Within PBE, gallium incorporated on the silicon sublattice (GaSi) in A15 Cr3Si (doped with 25% gallium) is found to have a cell parameter a of 4.530 Å, a ⟨d⟩ from the doped site to its 12 NNs of 2.559 Å and an atomic volume change ΔΩ/Ω0 of 1.313 %.
Within PBEsol, Fe substituting for Cr in a sheet of CrOCl (1 in 8) is found to have a cell parameter a of 3.176 Å, a lattice parameter b of 3.810 Å, a thickness between the outermost atoms of 5.118 Å, a ⟨d⟩ from the doped site to its 4 NNs of 2.081 Å and an areal strain based on area per atom of -0.106 %.
Gallium incorporated on the aluminum sublattice (GaAl) in AlSb (substitution level 1/16) was studied in PBEsol, where its cell parameter a equals 6.165 Å, its ⟨d⟩ from the doped site to its 4 NNs equals 2.655 Å and its atomic volume change ΔΩ/Ω0 equals -0.158 %.
Within r2SCAN, InGa2P3 [P21] is found to have a cell parameter a of 3.940 Å, a lattice parameter b of 6.500 Å and a c-axis length of 10.48 Å.
When LuBi2O4Cl (P4/mmm) is measured, a = 3.823, c = 8.856 Å (diffraction). Within PBE, LuBi2O4Cl [P4/mmm] is found to have a cell parameter a of 3.855 Å and a c-axis length of 9.042 Å.
Within r2SCAN, carbon incorporated on the nitrogen sublattice (CN) (next to 4 In, 1 Sc and 1 Y) in InN3ScY [I4mm, #107] (substitution level 1/15) is found to have a cell parameter a of 3.325 Å, a c-axis length of 14.22 Å, a ⟨d⟩ from the doped site to its 6 NNs of 2.384 Å and an atomic volume change ΔΩ/Ω0 of 0.964 %.
Tin incorporated on the aluminum sublattice (SnAl) in AlRu2Ta [P4/mmm, #123] (substitution level 1/8) was studied in PBE, where its cell parameter a equals 3.129 Å, its c-axis length equals 6.131 Å, its ⟨d⟩ from the doped site to its 8 NNs equals 2.712 Å and its atomic volume change ΔΩ/Ω0 equals 1.316 %.
B2NP [Cm, #8] was studied in PBEsol, where its cell parameter a equals 15.03 Å, its lattice parameter b equals 2.869 Å and its c-axis length equals 4.776 Å.
Within r2SCAN, phosphorus incorporated on the nitrogen sublattice (PN) (site 1 of 3) in HfN4Ti7 [Amm2, #38] (substitution level 1/8) is found to have a cell parameter a of 6.232 Å, a lattice parameter b of 7.076 Å, a c-axis length of 7.236 Å, a ⟨d⟩ from the doped site to its 6 NNs of 2.299 Å and an atomic volume change ΔΩ/Ω0 of 4.876 %.
As measured, As2Se3 (C2/m) has a = 13.37, b = 3.73, c = 9.31 Å (powder, diffraction, on the paper's own axes). As measured, As2Se3 (amorphous) has a density of 4.56 g/cm³. As2Se3 [C2/m] was studied in PBE+D3(BJ), where its cell parameter a equals 13.24 Å, its lattice parameter b equals 3.750 Å, its c-axis length equals 9.274 Å, its density equals 5.611 g/cm^3, its average nearest-neighbor distance ⟨dNN⟩ equals 2.537 Å and its β (conventional cell) equals 96.04 degrees.
Within PBEsol, Ge3Si [P3m1] is found to have a cell parameter a of 3.964 Å and a c-axis length of 13.03 Å.
Within rev-vdW-DF2, aluminum incorporated on the germanium sublattice (AlGe) in Ge2Te5Ti2 [P-3m1, #164] (doped with 12.5% aluminum) is found to have a cell parameter a of 3.830 Å, a c-axis length of 18.31 Å, a ⟨d⟩ from the doped site to its 6 NNs of 3.023 Å and an atomic volume change ΔΩ/Ω0 of -0.157 %.
Within r2SCAN, Al8Mo3 [C2/m, #12] is found to have a cell parameter a of 9.171 Å, a lattice parameter b of 3.631 Å and a c-axis length of 10.03 Å.
CGe2Si3 [I-4m2, #119] was studied in PBEsol, where its cell parameter a equals 3.621 Å, its c-axis length equals 15.66 Å, its density equals 3.906 g/cm^3, its average nearest-neighbor distance ⟨dNN⟩ equals 2.191 Å and its closest atom–atom distance equals 2.054 Å.
Molybdenum incorporated on the aluminum sublattice (MoAl) in Al3Ir [P6_3/mmc, #194] (substitution level 1/36) was studied in PBE, where its cell parameter a equals 5.494 Å, its c-axis length equals 4.505 Å, its ⟨d⟩ from the doped site to its 12 NNs equals 2.762 Å and its atomic volume change ΔΩ/Ω0 equals 0.521 %.
Within PBEsol, indium incorporated on the silicon sublattice (InSi) (site 2 of 2) in NiPtSi2 [Pmn2_1, #31] (doped with 25% indium) (remark: doubtful) is found to have a cell parameter a of 3.601 Å, a lattice parameter b of 5.183 Å, a c-axis length of 6.356 Å, a ⟨d⟩ from the doped site to its 8 NNs of 2.790 Å and an atomic volume change ΔΩ/Ω0 of 10.09 %.